Calculated properties

Nb3Ni20C6 (Fm-3m) / GGA-PBE / maximum atom-resolved spin moment: 0.000 μB
calcite-type NiCO3, ferromagnetic (10-10) planes stacked antiferromagnetically / r²SCAN / maximum atom-resolved spin moment: 1.690 μB / total energy relative to the FM-initialised calculation: -5.89 meV per Ni atom [observed: NiCO3 (R-3c): ordered moment 1.9 μB (for Ni, at 4.5 K, by neutron diffraction, on a powder)]